Simulation summary

Measurements on LiI (Fm-3m) find a volume of 27.00 Å³/atom (diffraction).
Q: What does r2SCAN+rVV10 give for rocksalt lithium iodide?
A: The cell volume per atom is 26.5 Å3/atom.

Task: estimate the r2SCAN result for tetragonal F5K3Sr (space group P4/nmm, tetragonal).
Answer: crystal density 3.16 g/cm³, energy above the lowest-energy combination of other phases 54 meV/atom and E_coh 4.28 eV atom⁻¹

Q: What does r2SCAN give for a triclinic Ni13Pt2(021) slab (space group P-1, triclinic)?
A: The work function is 4.72 eV.

Q: What does r2SCAN give for SrInO2(NO2) (space group P21/m)?
A: The ΔH_f is -1.60 eV atom⁻¹.

In the lab, SnS (Pnma) shows a volume of 24.19 Å³/atom (diffraction).
Task: estimate the r2SCAN+rVV10 result for alpha-tin monosulfide (space group Pnma, orthorhombic) (nonmagnetic calculation).
Answer: cell volume per atom 24.6 Å3/atom

Task: estimate the r2SCAN+rVV10 result for tetragonal TiP2 (titanium diphosphide) (space group P4/nmm, tetragonal).
Answer: ΔH_f -0.87 eV atom⁻¹

Task: estimate the r2SCAN+U result for rhombohedral Fe2GaGe7Mg11Mn7O40RhSn (space group R3m, rhombohedral).
Answer: ΔH_f -2.30 eV atom⁻¹

Task: estimate the r2SCAN result for TaW4C5 (space group R3m).
Answer: cell volume per atom 10.6 Å3/atom

Q: What does r2SCAN give for hexagonal B6Rh3Sc4Y2 (space group P6/mmm, hexagonal)?
A: The ΔH_f is -0.81 eV atom⁻¹.

Task: estimate the r2SCAN+U result for triclinic CrFe3Li4Ni2O10 (space group P-1, triclinic).
Answer: cell volume per atom 9.0 Å3/atom

Task: estimate the r2SCAN result for monoclinic Cr7Ge (space group P21/m, monoclinic).
Answer: net magnetization 0.00 Bohr magnetons per atom

Task: estimate the HSE06 result for Cu4VO4 (space group Immm).
Answer: calculated VBM–CBM gap 1.70 eV